r2SCAN meta-GGA predicts that the Rb₂Pb₂O₃ (100) surface (I2₁3) has a γ_surf of 0.41 J/m2.
r2SCAN meta-GGA predicts that the Pr₃HoO₆ (213̄4) surface (R3̄) (remark: 4f levels left out) has an ionisation energy of 4.29 eV.
HSE06 hybrid DFT predicts that Rb₁₈La₅TiSb₁₂O₃₆ (C2/m) has a volumetric mass density of 4.70 g/cm³ and an energy relative to competing phases of 31 meV per atom.
r2SCAN meta-GGA gives CaLaIr₄Ga₄ (P4/mmm) a volumetric mass density of 11.01 g/cm³, an energy relative to competing phases of 8 meV per atom, a cohesive energy Ec of 5.32 eV per atom and a total DOS at the Fermi energy of 0.53 per eV per atom.
DD-r²SCANH with spin-orbit coupling gives NaLaOsH₆ (F4̄3m) a theoretical energy gap of 4.12 eV.
r2SCAN meta-GGA predicts that Sc6CN2 (C2/m) has a magnetic moment per atom of 0.00 μB/atom.
r²SCAN+rVV10 predicts that a (111) slab of CaF₂ (calcium difluoride) (Fm3̄m) has a γ_surf of 0.60 J/m2. Measurements on it find a surface energy of 0.45 J/m² (fluorite, single crystal, (111) face, cleavage).
r2SCAN meta-GGA predicts that V at infinite dilution in Co₃Ga (P6₃/mmc) has an E_sol(V) of -0.30 eV, a V solution enthalpy at saturation of 0.60 eV and a misfit volume of V of -2.1 Å^3.
r2SCAN meta-GGA predicts that Zr₃Rh₇Si₄ (C2/m) has an E_form of -1.06 eV per atom.
HSE06 hybrid DFT predicts that LaNb₃O₉ (P2₁/m) has an E_form of -2.91 eV per atom.
r²SCAN+rVV10 predicts that LiZnCl₃ (P1̄) (non-spin-polarized) has an E_form of -1.67 eV per atom.
r2SCAN meta-GGA gives CaGeO₃ (calcium metagermanate) (Cmcm) an E_form of -2.43 eV per atom. As measured, CaGeO3 (P-1) has a formation enthalpy of -1280 kJ/mol (298 K, thermochemical tables).